Computed values

Crystal, Symmetry, System, Functional, Atomic volume [A^3/atom], lab value
Nb2Se3, "P21/m, monoclinic", +3.6% (100) biaxial strain, PBEsol+D3(BJ)-ATM, 19.6, unstrained Nb2Se3 (P21/m): volume 20.02 Å³/atom (diffraction)